crystal	symmetry	system	theory	remark	result	lab value
monoclinic Pb₄SnTe₅	C2/m	-	DFT-PBEsol	-	shear modulus (Hill average) 28.04 GPa; Young's modulus (Hill average) 69.69 GPa; Poisson's ratio (Hill average) 0.243; longitudinal speed of sound in a polycrystal 3.214 km/s; transverse speed of sound in a polycrystal 1.873 km/s	-
rhombohedral BaIr₂Ni	R3m	-	MACE-MPA-0 (machine-learned potential)	-	elastic constant C44 9.90 GPa; Poisson's ratio (Hill average) 0.342	-
rhombohedral Mg₂Pb₂SnS₅	R3m	-	PET-OMat-S+D3(BJ) (machine-learned potential)	-	lowest optical phonon at the zone centre (negative if imaginary) 38.29 cm⁻¹	-
Ga4AsSb3	P3m1	on the lattice of In4AsSb3	DFT (r2SCAN)	-	mean distance to the nearest neighbour 2.750 Å; mean distance from the Ga site to its 4 nearest neighbours 2.793 Å	-
tetragonal Ca₁₀CuAg	I4/mmm	+2.4% (110) biaxial strain	DFT (r2SCAN)	-	strain normal to the (110) plane -1.110 %	-
trigonal Ba₅Nb₄O₁₅	P3̄m1	-	DFT (r2SCAN)	without LO-TO splitting	top optical phonon 849 cm-1	-
hexagonal KInO₂	P6₃/mmc	-	hybrid DFT (HSE06)	-	calculated band gap 3.73 eV	-
V2MoCr	Fm-3m	-	MACE-MPA-0 (machine-learned potential)	without LO-TO splitting	top optical phonon 263 cm-1	-
hexagonal LaSH	P6̄m2	-	DFT-PBEsol	-	calculated smallest direct gap 2.279 eV	-
tetragonal Nb₂Ru	P4/mmm	-	DFT (r2SCAN)	-	energy of formation -0.22 eV/atom	-
tetragonal Cs₂CdZrO₄	I4̄	-	DD-r2SCANH	-	calculated band gap 5.94 eV	-
tetragonal YNbO₄	I4₁/amd	lattice fixed to that of YVO₄	r2SCANh	-	calculated band gap 5.63 eV	unstrained YNbO4 (monoclinic fergusonite, C2/c): band gap = 4.56 eV (powder, 300 K, diffuse reflectance)
W2PtPd3	Pmm2	-	r2SCAN+SOC	-	calculated band gap 0.00 eV	-
InAl3N3As	P3m1	-	BEEF-vdW	-	volume 14.7 Å³/atom	-
trigonal Ti₄Ga₂CN	P3̄m1	-	DFT-PBEsol	-	energy of formation -1.09 eV/atom	-
Y2Zr2Ir4AlGa	C222	-	DFT (r2SCAN)	-	volume 19.8 Å³/atom	-